At the r²SCAN+U level, CrFeMgO4 (space group No. 74) shows a formation energy from the elements of -2.35 eV atom⁻¹.

At the r²SCAN+rVV10 level, CdLuRbTe3 (space group No. 63) shows a G of 15 GPa and an elastic modulus (E) of 37 GPa.

At the G0W0@r²SCAN, before the exciton level, GaAlSb2 (space group P-4m2) shows a one-shot GW bandgap before subtracting the exciton binding energy of 1.23 eV.

At the r²SCAN, with a whole hole level, potassium hexaboride (KB6) (space group No. 221) (element: B, hole: whole) shows a first inflection point of the B K-edge with a full core hole of 185.9 eV, a full-core-hole first-peak position in B 1s XAS of 186.5 eV, a cross-section σ at the first boron K-edge NEXAFS peak with a full 1s hole of 0.566 Mb and an energy of the strongest B K-edge peak (full core hole) of 194.4 eV.

At the r²SCANh level, In2BAs3O12 (space group P63/m) shows a formation energy from the elements of -1.67 eV atom⁻¹.

At the phonons alone in r²SCAN, at 300 K level, Zr3Ni4Si4 (space group Immm) shows an electron λ_mfp (300 K, r2SCAN, any SOC correction applied) of 25.5 nm and a phonon-limited electrical resistivity at 300 K of 32.37 μΩ cm.

According to HSE06 hybrid DFT, cadmium metagermanate (CdGeO3) (space group No. 15) has a calculated lowest direct bandgap of 3.44 eV.

According to optB86b-vdW, ilmenite-type calcium tin oxide has a net magnetization of 0.00 Bohr magnetons per atom.

According to r²SCAN+rVV10, a (010)-oriented surface of HgNa2S2 (space group No. 14) has a surface energy σ of 0.43 J/m^2.

According to phonons at Γ and the response to a field (r²SCAN), Cu2MgSnS4 (space group P-42m) has a static dielectric constant ε_s (AMSET input) of 10.7 and a ħω_po of 39 meV.

According to HSE06 hybrid DFT, ordered inverse spinel dizinc stannate (space group No. 91) has a calculated lowest direct bandgap of 3.26 eV.

According to B3LYP, Si2Se (space group No. 63) has an ε(0) of 5.3.

According to r²SCAN+rVV10, MgSr2BaSi2O8 (space group No. 164) has a density of 4.77 g/cm3, a ΔE vs. competing phases of -23 meV per atom and a cohesive energy per atom of 6.21 eV atom⁻¹.

At the r2SCAN meta-GGA level, moganite (silicon dioxide) (space group No. 15) (remark: without LO-TO splitting) shows a highest phonon wavenumber at q = 0 (without LO–TO splitting) of 1197 cm-1. Measurements on SiO2 (rutile (stishovite), P42/mnm) find a highest zone-centre phonon of 967 cm⁻¹ (Raman scattering).

According to r²SCAN, from the Fermi surface, Ir4Y5Si10 (space group No. 127) has a mean plasma frequency of 2.87 eV.

According to r2SCAN meta-GGA, a (001)-oriented surface of ZrY4N5 (space group No. 87) has a surface energy σ of 1.18 J/m^2.

At the HSE06 hybrid DFT level, SrMnAsF (space group P4/nmm) shows a calculated energy band gap of 1.85 eV.

At the HSE06 hybrid DFT level, LaAuO2 (space group P63/mmc) shows a calculated energy band gap of 3.74 eV.

According to r²SCAN, from the Fermi surface, Mo4VSi3 (space group No. 140) has a mean plasma frequency of 3.03 eV.

At the r²SCAN+rVV10 level, USe2Br2 (space group No. 2) shows a net magnetization of 0.00 Bohr magnetons per atom.

At the r2SCAN meta-GGA level, a (112)-oriented surface of Sn2HgLa (space group No. 123) shows a surface energy σ of 0.60 J/m^2.

At the r2SCAN meta-GGA level, Sc3As2Se (space group No. 59) shows a net magnetization of 0.00 Bohr magnetons per atom.

According to r²SCAN+rVV10, Hf6ON (space group No. 148) has a net magnetization of 0.00 Bohr magnetons per atom.

According to r2SCAN meta-GGA, anhydrous magnesium perchlorate (Mg(ClO4)2) (space group No. 14) has a compression modulus of 35 GPa.

At the the Boltzmann equation for a metal (r²SCAN, scaled by Ziman's formula, with PBEsol's spin-orbit correction) level, NbHf3C4 (space group No. 166) shows a r2SCAN Ziman electron-phonon resistivity at 77 K, SOC-corrected where applicable of 3.60 μΩ cm.

At the r²SCANh level, diantimony trioxide (Sb2O3) (space group No. 227) shows a calculated lowest direct bandgap of 4.52 eV, a calculated band gap with SOC of 4.25 eV, a density of 5.36 g/cm3 and a ΔE vs. competing phases of -56 meV per atom. In the lab, it shows a band gap of 4.2 eV (senarmontite) and a density of 5.5 g/cm³ (senarmontite, single crystal). In the lab, Sb2O3 (orthorhombic, Pccn) shows an optical gap of 3.3 eV.

At the Boltzmann equation in r²SCAN level, CaSiO3 (space group Imma) shows a relative coherence contribution to the lattice thermal conductivity at 300 K (r2SCAN) of 9.50 %, a highest-to-lowest directional ratio of lattice thermal conductivity κ_l at 300 K obtained by solving the BTE with r2SCAN force constants of 1.16, a lowest principal lattice thermal conductivity at 300 K from the phonon Boltzmann equation with r2SCAN force constants of 10.42 W/mK, a mean relative phonon linewidth at 300 K (r2SCAN) of 2.5 % and a r2SCAN BTE lattice thermal conductivity at 300 K, averaged over x, y and z of 11.29 W/mK. Experiment gives CaSiO3 (wollastonite, P-1) a thermal conductivity of 2.6 W/(m K) (ceramic).

According to r²SCAN+rVV10, In2F3 (space group No. 12) has a formation energy from the elements of -2.26 eV atom⁻¹.

At the r2SCAN meta-GGA level, a (1-12)-oriented surface of Ti3MgLa4O12 (space group No. 2) shows an ionization energy of 2.82 eV.

At the G0W0@r²SCAN level, alpha-niobium(IV) oxide (space group No. 88) shows an electron Fermi-surface complexity factor from one-shot GW of 3.1, a minimum eigenvalue of the G0W0 electron effective mass tensor of 1.90 m₀, a largest principal electron effective mass (G₀W₀) of 2.86 m₀, an assured Fermi surface complexity factor for electrons from G0W0 of 3.1 and an assured electron density-of-states effective mass (G0W0) of 3.98 m₀.

According to r2SCAN meta-GGA, Ga3AlP4 (space group I-42m) has an average volume per atom of 20.3 Å3/atom.

At the r2SCAN meta-GGA level, Y2SrSi3O10 (space group No. 2) shows a calculated energy band gap of 5.75 eV.